First-principles data

Calculations on Ti6TaAl5 (P2/m, #10) with AM05 yield a calculated band gap of 0.00 eV.

With HSE06+D3(BJ), we obtain for Se (elemental selenium) (C2221, #20) a calculated band gap of 1.64 eV. Experimentally, Se (P3121) has a band gap of 1.85 eV.

With GW (G0W0 from r2SCAN), we obtain for C12H24N2S2 (P-1) (at 3 GPa) a calculated band gap of 4.14 eV.

Calculations on Li2MoF6 (P312) (-1% biaxial strain in the (0001) plane) with hybrid DFT (HSE06) yield a calculated band gap of 2.19 eV.

Calculations on MgHgSi2As4 (Fmm2) with DFT (PBEsol) yield a calculated band gap of 0.00 eV.

With hybrid DFT (HSE06), we obtain for Cd3ZnO4 (Cmmm) a calculated band gap of 0.88 eV. In experiments on Cd3ZnO4 (alloy, Fm-3m), the optical gap is 2.8 eV.

Calculations on C8H9NOS (P-1, #2) (pressurized to 3 GPa) with GW (G0W0 from r2SCAN) yield a calculated band gap of 5.51 eV.

Calculations on C18H12N4 (P-1) (+1.5% biaxial strain in the (001) plane) with r2SCAN+D3(BJ) yield a calculated band gap of 1.70 eV.

With hybrid DFT (HSE06), we obtain for Ca6SnSiO2 (P4/mmm) (+2.4% biaxial strain in the (110) plane, other dimensions held) a calculated band gap of 0.36 eV.

With hybrid DFT (HSE06), we obtain for Pb2MgSbBi (Cmc21) (remark: doubtful: the result may owe much to the strain of another method's geometry) a calculated band gap of 0.00 eV.

Calculations on Ru2Ge3 (C2/c, #15) with hybrid DFT (HSE06) yield a calculated band gap of 0.87 eV. Experiment gives Ru2Ge3 (high-temperature, P-4c2) a band gap of 0.34 eV (thermal gap).

Calculations on CdHg2ZnTe4 (R3m, #160) (lattice fixed to that of MgHg2ZnTe4) with DFT (PBEsol) yield a calculated band gap of 0.00 eV.

Calculations on CdSiP2 (I-42d) (+1.5% biaxial strain in the (001) plane, other dimensions held) with hybrid DFT (HSE06) yield a calculated band gap of 2.00 eV. As measured, unstrained CdSiP2 (I-42d) has a band gap of 2.2 eV.

Calculations on Rb2NiF5 (P4/mmm) (spins ferromagnetic) with DFT (r2SCAN) yield a calculated band gap of 0.45 eV.

With hybrid DFT (HSE06), we obtain for Cu2GaAlSe4 (Ama2) a calculated band gap of 0.16 eV. Experimentally, CuAl0.5Ga0.5Se2 (alloy) has a band gap of 2.21 eV (single crystal, 10 K, from A exciton series, wavelength-modulated reflectivity).

With hybrid DFT (HSE06), we obtain for YGe3 (Cmcm) (at 6 GPa) a calculated band gap of 0.00 eV.

Calculations on Cu2Pt (P-3m1, #164) with HSEsol yield a calculated band gap of 0.00 eV.

Calculations on Ni2Se3 (R-3, #148) (-0.5% (0001) biaxial strain) with rMS-RPBEl yield a calculated band gap of 0.00 eV.

Calculations on TiV2W (Immm) (-3% biaxial strain in the (100) plane, other dimensions held) with hybrid DFT (HSE06) yield a calculated band gap of 0.00 eV.

With hybrid DFT (HSE06), we obtain for Pt2NiTi3 (R3m, #160) a calculated band gap of 0.00 eV.

Calculations on PbMoO4 (lead molybdenum oxide) (I41/a, #88) (pressurized to 16 GPa) with DFT (PBEsol) yield a calculated band gap of 1.49 eV.

Calculations on Ca2MgZnN (P4/mmm, #123) with hybrid DFT (HSE06) yield a calculated band gap of 0.00 eV.

Calculations on LaFe2Ga (P63/mmc, #194) (non-spin-polarized) with hybrid DFT (HSE06) yield a calculated band gap of 0.00 eV.

With DFT (r2SCAN), we obtain for Nb2Fe7 (C2/m) (on the lattice of Hf2Fe7) a calculated band gap of 0.00 eV.